GFN1-xTB (tight binding) gives In8As7Sb (P-4m2) a mean atomic volume of 29 Å³ per atom.
evGW0@r2SCAN gives LiY$_2$AuO$_2$Te$_2$ (P-4m2) (uniaxial strain ∥ [100]: +2.4%) a calculated lowest direct band-gap energy E$_{dir}$ of 2.176 eV.
PET-OMat-S (machine-learned potential) predicts that Cs4SSe (P4/mmm) (remark: without LO-TO splitting) has a top zone-centre optical mode of 140 cm-1.
DFT-PBEsol gives ScNiPdIn (F-43m) an aggregate shear-wave velocity V$_S$ of 2.347 km/s and a θ$_D$ from elastic constants of 311.6 K.
DFT-HSE06 gives Cs$_2$Ag$_2$HfSeS$_3$ (P1) a highest phonon frequency at q = 0 for the cell used in the calculation of 366.6 cm-1 and a ΔH$_{mix}$ relative to Cs$_2$Ag$_2$HfSe$_4$ (C222) and Cs$_2$Ag$_2$HfS$_4$ (C222) of 0.507 meV atom⁻¹.
PET-OMat-S (machine-learned potential) predicts that Ti$_4$GeC$_2$S (P-6m2) has a minimum optical phonon frequency ω$_{min}$ at the Γ point (imaginary modes negative) of 111.6 cm-1.
DFT-HSE06 gives GaTlF$_6$ (R-3) a calculated lowest direct band-gap energy E$_{dir}$ of 4.975 eV.
DFT-HSE06 gives Sr$_2$OTe (P4/nmm) (in the unit cell of Ba$_2$OTe) a calculated lowest direct band-gap energy E$_{dir}$ of 2.877 eV.
HSE06+D3 predicts that TeSe$_2$ (C2) ([010] axis strained by +1.6%, remaining dimensions unchanged) has a minimum optical phonon frequency ω$_{min}$ at the Γ point (imaginary modes negative) of 92.60 cm-1.
DFT-PBEsol gives BaPdBi$_2$ (Cmcm) a near-Fermi-level density of states (DOS, window half-width ≈ 0.2 eV) of 0.347 states/eV per atom, a Hill shear modulus of 20.20 GPa, a Hill Young's modulus E$_H$ of 54.00 GPa, a Poisson's ratio from the Hill-averaged bulk and shear moduli of 0.337, an isotropic aggregate V$_P$ of 2.994 km/s and an aggregate shear-wave velocity V$_S$ of 1.486 km/s.
DFT-PBEsol gives YTiB4 (P6/mmm, #191) an in-plane ρ$_0$ × λ (⊥ c) of 10.11 10⁻¹⁶ Ω m², a bulk resistivity × MFP, c direction of 14.86 10⁻¹⁶ Ω m², a Poisson's ratio from the Hill-averaged bulk and shear moduli of 0.122, an isotropic aggregate V$_P$ of 9.961 km/s, an aggregate shear-wave velocity V$_S$ of 6.535 km/s and a θ$_D$ from elastic constants of 991.0 K.
HSE12s gives Pd$_3$Zn (P-6m2) a calculated E$_{gap}$ of 0.0 eV.
vdW-DF3-opt1 predicts that xenon (Xe) (P6$_3$/mmc) (at 3 GPa) (remark: without LO-TO splitting) has a top zone-centre optical mode of 91 cm-1.
r2SCAN+D3(BJ) predicts that AuPSeS (P1) has a CBM effective mass of 0.34 m0.
PET-MAD-S 1.6 (machine-learned potential) predicts that chalcopyrite silver indium telluride (at 1 GPa) (remark: without LO-TO splitting) has a top zone-centre optical mode of 166 cm-1. When AgInTe2 (I-42d) at ambient pressure is measured, the highest zone-centre phonon is 168 cm⁻¹ (far-infrared reflectivity).
PET-OMAD-S (machine-learned potential) gives HfSiC$_2$ (Pmn2$_1$) a Hill shear modulus of 149.9 GPa, a Hill Young's modulus E$_H$ of 363.2 GPa, a Poisson's ratio from the Hill-averaged bulk and shear moduli of 0.211, an isotropic aggregate V$_P$ of 6.937 km/s, an aggregate shear-wave velocity V$_S$ of 4.197 km/s and a θ$_D$ from elastic constants of 616.5 K.
MACE-MPA-0 (machine-learned potential) predicts that Zr4Cr (R-3m) has a stiffness matrix element C44 of 26.13 GPa, a Poisson's ratio from the Hill-averaged bulk and shear moduli of 0.367, an isotropic aggregate V$_P$ of 4.359 km/s, an aggregate shear-wave velocity V$_S$ of 1.999 km/s and a θ$_D$ from elastic constants of 244.0 K.
PET-OMAD-S (machine-learned potential) predicts that BaCaAu2P2 (C2/m) has a mean atomic volume of 22 Å³ per atom.
DFT-r2SCAN gives Sr$_2$LaNbO$_6$ (I4/m) a CBM effective mass of 0.90 m0.
DFT-PBEsol gives ScNb$_2$Ru$_3$ (P4/mmm) a Hill shear modulus of 73.71 GPa, a Hill Young's modulus E$_H$ of 198.4 GPa, a stiffness matrix element C11 of 302.4 GPa, a stiffness matrix element C12 of 173.1 GPa, a stiffness matrix element C13 of 168.0 GPa and a stiffness matrix element C33 of 306.0 GPa.
r2SCAN+rVV10 predicts that CdZn$_6$S$_7$ (R3m) has a CBM effective mass of 0.19 m0.
DFT-r2SCAN predicts that NaLiZnPbSe4 (Pc) has an enthalpy of formation of -0.8 eV atom⁻¹.
DFT-PBEsol predicts that Fe$_6$AlGe (P4/mmm) has a minimum optical phonon frequency ω$_{min}$ at the Γ point (imaginary modes negative) of 157.0 cm-1.
DFT-r2SCAN gives fluorite-type lutetium dihydride (Fm-3m) a cell length a of 4.992 Å, a calculated density of 9.447 g cm⁻³, an average nearest-neighbor distance ⟨d$_{NN}$⟩ of 2.162 Å and an average distance from Lu to its 8 nearest neighbors of 2.162 Å. Experiment gives it a = 5.032 Å (cubic fluorite, powder XRD) and a density of 9.22 g/cm³ (fluorite).